{"formula": "ZrTiSi2", "sg": "Pmc21", "case": "+2% uniaxial strain along [001]", "xc": "LDA", "calculated bandgap energy [eV]": 0.00}
{"formula": "Sn₂GeSi", "sg": "P3m1", "case": "[0001] axis strained uniaxially by +3%", "xc": "LDA", "calculated bandgap energy [eV]": 0.00}
{"formula": "Ge₂As₂STe₄", "sg": "Cm", "case": "cell parameters taken from Ge₂In₂STe₄", "xc": "r²SCAN", "calculated bandgap energy [eV]": 0.00}
{"formula": "WSiC₂", "sg": "P3m1", "case": "+2.25% shear deformation between [112̄0] and [0001]", "xc": "PBEsol", "calculated bandgap energy [eV]": 0.00}
{"formula": "LiAg2Al", "sg": "Fm-3m", "xc": "PBE", "calculated bandgap energy [eV]": 0.00}
{"formula": "In₂GaAlO₄", "sg": "P3̄m1", "xc": "r2SCAN+D4", "calculated bandgap energy [eV]": 0.00}
{"formula": "InAlPSb", "sg": "Pmm2", "xc": "r²SCAN", "calculated bandgap energy [eV]": 0.52}
{"formula": "Al₂CS", "sg": "R3m", "case": "[112̄0] axis strained uniaxially by +2%", "xc": "optB86b-vdW", "calculated bandgap energy [eV]": 0.80}
{"formula": "Ge₃SiO₈", "sg": "P2", "case": "+4.5% [100] uniaxial strain, lateral dimensions fixed", "xc": "PBE", "calculated bandgap energy [eV]": 1.63}
{"formula": "Ag₂AlInTe₄", "sg": "I4̄", "xc": "PBEsol", "calculated bandgap energy [eV]": 0.58}
{"formula": "Ba₂Mn₃As₂O₂", "sg": "I4̄m2", "xc": "HSE06", "calculated bandgap energy [eV]": 0.00}
{"formula": "Mn₂AsCl", "sg": "Cm", "case": "cell parameters taken from Mn₂PCl", "xc": "HSE06", "calculated bandgap energy [eV]": 0.00}
{"formula": "SiGa", "sg": "Pm3̄m", "xc": "LDA", "calculated bandgap energy [eV]": 0.00}
{"formula": "ZrNbN₂", "sg": "P6̄m2", "case": "[112̄0] axis strained uniaxially by +3%", "xc": "PW91", "calculated bandgap energy [eV]": 0.00}
{"formula": "InGa₃S₄", "sg": "P3m1", "case": "cell parameters taken from InGa₃Se₄", "xc": "LAK", "calculated bandgap energy [eV]": 1.40}
{"formula": "Co4GeSi", "sg": "Pmc21", "case": "spins ferromagnetic", "xc": "PBEsol", "calculated bandgap energy [eV]": 0.00}
{"formula": "WMoSeTe₃", "case": "two-dimensional (2D) nanosheet", "xc": "r²SCAN", "calculated bandgap energy [eV]": 1.23}
{"formula": "SrPbTi2O6", "sg": "P4/mmm", "case": "at 12 GPa", "lab value": "Pb0.5Sr0.5TiO3 (alloy): optical gap = 3.55 eV (film)", "xc": "PBE", "calculated bandgap energy [eV]": 2.02}
{"formula": "cubic magnesium hexafluorozirconate", "xc": "GLLB-SC", "calculated bandgap energy [eV]": 11.31}
{"formula": "CsAgFCl", "sg": "P4/mmm", "xc": "HSE06@PBE", "calculated bandgap energy [eV]": 2.80}
{"formula": "Pb₂BiTaO₆", "sg": "Pmm2", "case": "P = 6 GPa", "xc": "HSE06@PBE", "calculated bandgap energy [eV]": 1.91}
{"formula": "ilmenite LN", "lab value": "LiNbO3 (R3c): optical gap = 3.7 eV (single crystal)", "xc": "GW (G0W0@PBE)", "calculated bandgap energy [eV]": 5.71}
{"formula": "orthorhombic silicon diselenide", "case": "(100)-plane biaxial strain: +3%, cell clamped out of plane", "lab value": "unstrained SiSe2 (phase not stated): band gap = 2.4 eV", "xc": "LDA", "remark": "doubtful: it relaxed to a cell whose proportions differ from the given one's by over 8%", "calculated bandgap energy [eV]": 1.44}
{"formula": "chalcopyrite silver gallium telluride", "lab value": "band gap = 1.32 eV", "xc": "PBEsol", "calculated bandgap energy [eV]": 0.24}
{"formula": "Mg2Cd4S3Se3", "sg": "P3m1", "case": "at 2 GPa", "xc": "LDA", "calculated bandgap energy [eV]": 0.86}
{"formula": "Sr₂ZrTiO₆", "sg": "I4/m", "case": "+1.5% isotropic strain within the (110) plane", "xc": "PBEsol", "calculated bandgap energy [eV]": 2.59}
{"formula": "TaNbAsP", "sg": "Pmm2", "case": "-0.75% isotropic strain within the (001) plane", "xc": "revTPSS", "calculated bandgap energy [eV]": 0.00}
{"formula": "ZrGeSi₂O₈", "sg": "Pm", "xc": "HSE06@PBE", "calculated bandgap energy [eV]": 3.47}
{"formula": "Cd₅HgS₃Te₃", "sg": "P3m1", "xc": "LDA", "calculated bandgap energy [eV]": 0.00}
{"formula": "bismuth triselenide", "case": "two-dimensional (2D) nanosheet", "xc": "HSE06@PBE", "calculated bandgap energy [eV]": 1.42}
{"formula": "tetragonal zirconium oxide", "case": "+1.5% shear deformation between [001] and [100]", "lab value": "unstrained ZrO2 (tetragonal, P42/nmc): band gap = 5.8 eV", "xc": "GW (G0W0@PBE)", "calculated bandgap energy [eV]": 5.47}
{"formula": "NbWTe₄", "sg": "Pmn2₁", "case": "+1.2% isotropic strain within the (100) plane", "xc": "PBE+D3(BJ)", "calculated bandgap energy [eV]": 0.00}